Simulation summary

Crystal, Space group, Case, Functional, Remark, Highest-frequency Γ mode without LO–TO splitting [cm⁻¹], measured
InB3N3As, R3m, -, GGA-PBEsol, without LO-TO splitting, 1226, -
Rh10ScZr, C2/m, -, r²SCAN, without LO-TO splitting, 248, -
K2Mg2PAs, P4mm, -, PET-OMAD-S (machine-learned potential), without LO-TO splitting, 317, -
Hf8CN, Fm-3m, on the lattice of Ti8CN, r²SCAN, without LO-TO splitting, 756, -
BaAu2Te2, I4/mmm, -, GGA-PBEsol, without LO-TO splitting, 131, -
In2AuPd, P4/mmm, at 10 GPa, HSE12, without LO-TO splitting, 175, -
CuCaTeF, P4/nmm, -, vdW-DF3-opt2, without LO-TO splitting, 291, -
GaSc3O, Pm-3m, -, GGA-PBEsol, without LO-TO splitting, 532, -
SrAg2Au2, I4/mmm, -, WC, without LO-TO splitting, 155, -
Tl3TeBr, C2/m, on the lattice of Tl3TeCl, r2SCAN+rVV10, without LO-TO splitting, 111, -
MoTiGeSi3, C2, -, PET-OMat-S (machine-learned potential), without LO-TO splitting, 413, -
infinite-layer CuSrO2, -, +6.75% shear strain between [110] and [001], r²SCAN, without LO-TO splitting, 514, "unstrained CuSrO2 (Cmcm): highest zone-centre phonon = 580 cm⁻¹ (single crystal, polarized far-infrared reflectivity fit)"